When the zirconium gold phosphide Zr6AuP2 (space group P-62m) is calculated with rMS-RPBEl, the DOS within ~0.2 eV of E_F is 0.712 states/eV per atom.

When the strontium scandium oxide Sr3Sc2O6 (space group I4/mmm) is calculated with GGA-PBEsol, the static dielectric constant ε_0 is 30.2.

We ran PET-OMat-S (machine-learned potential) on Ti2MoSiC4 (space group P3m1) and found that its bulk elastic modulus is 177 GPa.

We ran rSCAN on half-Heusler BiPdLa and found that its computed direct gap E_g,dir is 0.670 eV.

We ran HSE on the zirconium gold antimonide ZrAu5Sb (space group P4/mmm) and found that its lowest ω_opt(Γ) (< 0 if imaginary) is 52.73 cm^-1.

When the magnesium yttrium tin nitride MgY2SnN4 (space group I-42m) is calculated with r²SCAN, the effective mass of electrons is 0.28 m0.

We ran GGA-PBEsol on Rb2SeCl4Br2 (space group I4/mmm) and found that its atomic volume is 29.1 Å³ per atom.

We ran GGA-PBEsol on Cu3Au-type Mn3Ge (+1.2% [001] uniaxial strain) and found that its computed VBM–CBM gap is 0.00 eV. In experiments on unstrained Mn3Ge (phase not stated), the band gap is 0 eV (a metal, no gap).

We ran GGA-PBEsol on CdZn2WAs4 (space group I-42m) and found that its DOS within ~0.2 eV of E_F is 0.203 states/eV per atom, its Hill-averaged shear modulus G_H is 15.49 GPa, its aggregate Young's modulus Y (VRH) is 43.08 GPa, its elastic stiffness constant C11 is 85.21 GPa, its elastic stiffness constant C12 is 54.64 GPa and its elastic stiffness constant C13 is 56.88 GPa.

When BaSi4O9 (space group C2) is calculated with GGA-PBEsol (remark: doubtful), the hole effective mass (harmonic mean over directions) is 2.084 m0.

When the barium strontium oxide Ba2SrO3 (space group Immm) is calculated with PBEsol+D3(BJ), the atomic volume is 19.0 Å³ per atom.

We ran PET-OMAD-S (machine-learned potential) on α-quartz SiO2 (space group P3221) and found that its Hill-averaged shear modulus G_H is 40.87 GPa, its aggregate Young's modulus Y (VRH) is 87.56 GPa, its elastic stiffness constant C11 is 79.69 GPa, its elastic stiffness constant C12 is 6.73 GPa, its elastic stiffness constant C13 is 10.69 GPa and its elastic stiffness constant C33 is 91.73 GPa. Experimentally, it has a shear modulus of 44.1 GPa (single crystal, Hill average of measured single-crystal constants), a Young's modulus of 76 GPa (quartz, single crystal, whisker, tensile along whisker axis), a C11 of 86.7 GPa (quartz, trigonal, single crystal), a C12 of 6.7 GPa (α (trigonal), single crystal, 298 K), a C13 of 11.93 GPa (α-quartz) and a C33 of 105.98 GPa (α-quartz).